Calculated properties

Compound	Symmetry	Case	Method	Result	experiment
Ni4AgCuSn2	R-3m	+0.8% biaxial strain in the (0001) plane	DFT-PBE	length of lattice vector a 4.336 Å; cell length c 21.09 Å; mass density 9.337 g cm⁻³; nearest-neighbor distance averaged over all atoms 2.567 Å; minimum first-shell coordination distance d_min of Sn 2.567 Å; maximum distance from Sn to its first-shell neighbors 3.059 Å	-
Cd₄SeSTe₂	Pm	biaxial ε∥ = -1.2%, (001) plane	DFT (r2SCAN)	length of lattice vector a 7.183 Å; unit-cell edge length b 4.388 Å; cell length c 7.796 Å; mass density 5.514 g cm⁻³; nearest-neighbor distance averaged over all atoms 2.643 Å; minimum first-shell coordination distance d_min of S 2.539 Å	-
Mo2Co	Fm-3m	-	DFT-PBEsol	length of lattice vector a 5.663 Å; mass density 9.172 g cm⁻³; nearest-neighbor distance averaged over all atoms 2.452 Å; minimum first-shell coordination distance d_min of Co 2.452 Å; maximum distance from Co to its first-shell neighbors 2.452 Å	-
Mg₃Se₂Te	P3m1	biaxial ε∥ = -1.5%, (0001) plane	DFT-PBEsol	length of lattice vector a 4.266 Å; cell length c 21.28 Å; mass density 3.550 g cm⁻³; nearest-neighbor distance averaged over all atoms 2.596 Å; minimum first-shell coordination distance d_min of Mg 2.569 Å; maximum distance from Mg to its first-shell neighbors 2.784 Å	-
Cd₂ZnSTe₂	Imm2	biaxial ε∥ = +1%, (001) plane	DFT (LDA)	length of lattice vector a 4.276 Å; unit-cell edge length b 4.337 Å; cell length c 17.82 Å; mass density 5.804 g cm⁻³; nearest-neighbor distance averaged over all atoms 2.566 Å; minimum first-shell coordination distance d_min of Cd 2.535 Å	-
alpha-Sr₂VO₄	-	-	DFT-PBE	length of lattice vector a 3.837 Å; cell length c 12.78 Å; mass density 5.120 g cm⁻³; nearest-neighbor distance averaged over all atoms 2.115 Å	a = 3.835, c = 12.565 Å (tetragonal K2NiF4-type, ceramic, powder diffraction)
MoReS₂Se₂	P3m1	-	PBE+D3(BJ)	length of lattice vector a 3.183 Å; cell length c 12.42 Å; mass density 7.681 g cm⁻³; nearest-neighbor distance averaged over all atoms 2.438 Å	-
Zr2Ta2Si3Ge	Pm	-	DFT-PBE	length of lattice vector a 4.847 Å; unit-cell edge length b 3.694 Å; cell length c 7.756 Å; mass density 8.385 g cm⁻³; nearest-neighbor distance averaged over all atoms 2.651 Å; lattice parameter β (conventional cell) 90.20 °	-
tungsten molybdenum telluride WMoTe₄	-	two-dimensional (2D) nanosheet	DFT-PBEsol	length of lattice vector a 3.422 Å; unit-cell edge length b 6.263 Å; nearest-neighbor distance averaged over all atoms 2.726 Å; out-of-plane distance between the outermost atoms 4.143 Å; minimum first-shell coordination distance d_min of W 2.689 Å; maximum distance from W to its first-shell neighbors 2.834 Å	-
MgZn7O8	Pm	+0.8% biaxial strain in the (010) plane	DFT-PBE	length of lattice vector a 7.828 Å; unit-cell edge length b 3.266 Å; cell length c 7.828 Å; mass density 5.075 g cm⁻³; nearest-neighbor distance averaged over all atoms 2.003 Å; minimum first-shell coordination distance d_min of O 1.983 Å	-
intermetallic Ho₁₁Mn₄Pb₉	Cmmm	-	DFT-PBE	length of lattice vector a 14.09 Å; unit-cell edge length b 21.11 Å; cell length c 4.136 Å	-
zirconium hafnium silicide ZrHf₃Si₄	Cmc2₁	40% unlike-species pairs, Cmc21 ordering	DFT (r2SCAN)	length of lattice vector a 7.552 Å; unit-cell edge length b 10.49 Å; cell length c 6.895 Å; mass density 8.985 g cm⁻³; nearest-neighbor distance averaged over all atoms 2.579 Å	-